Computed values

tetragonal CoCuAl (#107), uniaxial strain ∥ [110]: -3.6%, transverse dimensions constant
functional: PBEsol
lowest optical phonon at the zone centre (negative if imaginary): 208.9 cm⁻¹

Ba2Sc2O5 (P4/mmm), at 3 GPa
functional: CHGNet 0.3.0 (machine-learned potential)
volume: 15.7 Å³/atom

monoclinic CaCu2Sn2 (#12), uniaxially strained by -0.5% along [001]
functional: HSE06
lowest optical phonon at the zone centre (negative if imaginary): 96.91 cm⁻¹

cubic TiTaWAl (#216)
functional: r2SCAN
formation energy: -0.22 eV/atom

CuCd2As2O8 (P-1)
functional: MACE-MPA-0 (machine-learned potential)
lowest optical phonon at the zone centre (negative if imaginary): 64.82 cm⁻¹

trigonal ordered VS0.5Se0.5Te (#156)
functional: r2SCAN+rVV10
net magnetic moment: 0.41 μB/atom

Ta5Fe (P4/mmm), +2.4% biaxial strain in the (100) plane
functional: HSE06
net magnetic moment: 0.10 μB/atom

triclinic InAu2AsS4 (#1), fixed InAu2AsSe4 cell
functional: PBEsol
static dielectric constant: 12.3

rhombohedral Ba4N2HI (#166)
functional: r2SCAN+rVV10
hole mass (harmonic mean over directions): 1.389 m_e

rhombohedral ordered InP0.25Sb0.75 (#160)
functional: PET-OMAD-S (machine-learned potential)
lowest optical phonon at the zone centre (negative if imaginary): 29.55 cm⁻¹

monoclinic YSc2In2N5 (#8), +3% biaxial strain parallel to (001)
functional: DD-PBE0
calculated smallest direct gap: 2.120 eV

trigonal ordered HfPtSe3.5Te0.5 (#156), P = 4 GPa
functional: rVV10
volume: 22.8 Å³/atom

tetragonal BaCaTiSe4 (#125)
functional: PBEsol
remark: doubtful: the cell is unstable against strain in DFT
elastic constant C11: 43.90 GPa
elastic constant C12: 9.88 GPa
elastic constant C13: 12.26 GPa
elastic constant C33: 65.19 GPa
elastic constant C44: -7.77 GPa

AuAsO2 (P21/m), +1.6% biaxial strain in the (001) plane, other dimensions held
functional: HSE06
calculated band gap: 2.33 eV

tetragonal hafnium oxide, uniaxially strained by +2% along [110]
functional: PET-OMat-S (machine-learned potential)
volume: 11.4 Å³/atom
experimental value: unstrained HfO2 (P21/c): volume 11.53 Å³/atom (diffraction)

orthorhombic ordered AlP0.25As0.5Sb0.25 (#25)
functional: HISS+SOC
calculated smallest direct gap: 1.631 eV

CsNaO2Cl (Cm)
functional: LAK
density of states within about 0.2 eV of the Fermi level: 1.558 states/eV per atom

tetragonal ZrNbIn (#107)
functional: PET-OMat-S (machine-learned potential)
remark: doubtful: the cell is unstable against strain in DFT
elastic constant C44: 60.39 GPa
Poisson's ratio (Hill average): 0.375

MgLuPt2Al2 (P-3m1)
functional: PBEsol
density of states within about 0.2 eV of the Fermi level: 0.439 states/eV per atom
shear modulus (Hill average): 49.25 GPa
Young's modulus (Hill average): 129.6 GPa
elastic constant C11: 233.2 GPa
elastic constant C12: 116.3 GPa
elastic constant C13: 73.29 GPa

rhombohedral TiV2MoO6 (#146), -2.4% biaxial strain parallel to (11-20)
functional: PBEsol
lowest optical phonon at the zone centre (negative if imaginary): 132.9 cm⁻¹

monoclinic K2S2O5 (#11), -2.25% biaxial strain parallel to (001)
functional: SCAN0
calculated band gap: 5.89 eV

monoclinic Cu2HgSiSeTe3 (#8)
functional: PBEsol
remark: without LO-TO splitting
highest zone-center phonon frequency: 365 cm-1

Ga3PSb2 (P3m1)
functional: LDA
lowest optical phonon at the zone centre (negative if imaginary): 41.64 cm⁻¹

trigonal HgAlSeI (#156)
functional: r2SCAN
mean electron effective mass: 0.22 m_e

tetragonal LaAu2Cd2 (#139), fixed LaAu2Ag2 cell
functional: r2SCAN
resistivity times mean free path, ρλ (along c): 15.23 10⁻¹⁶ Ω m²

trigonal TiMo2Se6 (#156), -1.5% biaxial strain parallel to (0001)
functional: r2SCAN+D3(BJ)
remark: without LO-TO splitting
highest zone-center phonon frequency: 357 cm-1

tetragonal HfZrRuZn (#139)
functional: r2SCAN
formation energy: -0.50 eV/atom

rhombohedral Sn2AsTe (#166)
functional: LDA
bulk modulus: 61 GPa

Cd3ZnTe4 (Amm2), +1.5% uniaxial strain along [100]
functional: bond-order (force field)
remark: without LO-TO splitting
highest zone-center phonon frequency: 222 cm-1

defect chalcopyrite cadmium indium telluride, P = 1 GPa
functional: HSE06
calculated smallest direct gap: 1.669 eV
experimental value: CdIn2Te4 (I-4) at ambient pressure: smallest direct gap 1.25 eV (293 K, unpolarized, optical absorption)

Li3LaSb2 (P-3m1), on the lattice of Li3LaBi2
functional: PBEsol
lowest optical phonon at the zone centre (negative if imaginary): 81.06 cm⁻¹

monoclinic VB4 (#12)
functional: AM05
density of states within about 0.4 eV of the Fermi level: 0.319 states/eV per atom